DFT results

Pt3Pd (space group I4/mmm), +3% biaxial strain in the (001) plane by LDA (VWN) => density of states within about 0.2 eV of the Fermi energy 1.754 states/eV per atom, average Fermi velocity 2.915 10⁵ m/s
tetragonal Cd4Sr (space group #139) by HSE06 (remark: without LO-TO splitting) => highest-frequency Γ mode without LO–TO splitting 143 cm⁻¹
monoclinic Hf2HgPt2Zn (space group #12), +1.6% (001) biaxial strain, out-of-plane dimension fixed by r²SCAN => average distance from each atom to its closest neighbor 2.745 Å, distance from zinc to the closest atom in its first coordination shell 2.731 Å, longest Zn–neighbour distance in the first coordination sphere 3.276 Å
YAP (yttrium monoaluminate), uniaxial strain ε = +1.2% along [100] by SevenNet-l3i5 (machine-learned potential) => volume 10.5 A^3/atom; vs lab value: unstrained YAlO3 (P63/mmc): volume 12.34 Å³/atom (diffraction)
tetragonal BaMnSi (space group #129) by HSEsol => theoretical bandgap energy 0.00 eV
tetragonal CdPt (space group #129) by r²SCAN => volumetric mass density 14.54 g cm⁻³, average distance from each atom to its closest neighbor 2.821 Å, cell parameter a 2.924 Å, cell parameter along the c axis 8.212 Å, average distance from the Cd site to its 12 nearest neighbors 2.985 Å
monoclinic Ga2S2Te (space group #9), uniaxial strain ε = -1.5% along [100] by GW (G₀W₀@PBEsol) => theoretical minimum direct band gap 2.753 eV
orthorhombic CaMgO2 (space group #59), constrained to the MgCdO2 lattice by B3PW91 => theoretical minimum direct band gap 6.385 eV
hexagonal PdSbSr (space group #194) by GGA-PBEsol (remark: without LO-TO splitting) => highest-frequency Γ mode without LO–TO splitting 205 cm⁻¹
tetragonal Be4CdTe5 (space group #119), uniaxial strain ε = -1.6% along [001] by HSE06 => volume 24.5 A^3/atom
tetragonal AuGa6La (space group #123), -2% (100) biaxial strain by PET-OMat-S (machine-learned potential) => volume 20.1 A^3/atom
monoclinic AlGaO8Sb2 (space group #3) by GGA-PBEsol => average high-frequency dielectric constant 4.456, polarization-averaged long-wavelength refractive index 2.111
tetragonal Ag2GaS4Sr (space group #121) by LDA (VWN) => density of states within about 0.2 eV of the Fermi energy 0.352 states/eV per atom
CaGe4O9 (space group C2), -0.5% biaxial strain in the (010) plane by rigid-ion Morse (force field) => volume 12.7 A^3/atom
tetragonal BeCdO2 (space group #122) by PBEsol+D3(BJ)-ATM => theoretical minimum direct band gap 1.543 eV
rhombohedral Al2BaO7Sb2 (space group #155), uniaxial strain ε = -2.4% along [11-20] by r²SCAN => frequency of the lowest Γ-point optical mode (negative values denote imaginary frequencies) 50.89 cm⁻¹, average high-frequency dielectric constant 3.274, polarization-averaged long-wavelength refractive index 1.809
Ba4SrO5 (space group I4/m), +1.12% shear strain between [110] and [001] by HSE06 => theoretical minimum direct band gap 3.486 eV
fluorite-type chromium(IV) oxide (space group #225) by SCAN+rVV10 => volume 8.4 A^3/atom; vs lab value: CrO2 (P42/mnm): volume 9.50 Å³/atom (diffraction)
tetragonal scheelite bismuth vanadium tetraoxide (space group #88), uniaxial strain ε = +2% along [001] by HSE06 => theoretical minimum direct band gap 3.413 eV
trigonal GaO6Sc3 (space group #164), constrained to the Sc3InO6 lattice by GW (G₀W₀@HSE06) => theoretical minimum direct band gap 4.182 eV
CdIrF6 (space group R-3) by HISS => frequency of the lowest Γ-point optical mode (negative values denote imaginary frequencies) -113.8 cm⁻¹
Sc3InGaN5 (space group R3m) by HSE06 => theoretical bandgap energy 2.22 eV
tetragonal Co8Ru (space group #139) by r²SCAN => volumetric mass density 9.337 g cm⁻³, average distance from each atom to its closest neighbor 2.460 Å, cell parameter a 7.551 Å, cell parameter along the c axis 3.571 Å, average distance from the Co site to its 12 nearest neighbors 2.516 Å
monoclinic O3SnTi (space group #11), -1.2% (010) biaxial strain by DSH => theoretical bandgap energy 3.59 eV; vs lab value: unstrained O3SnTi (R-3): band gap 1.82 eV (powder, diffuse reflectance)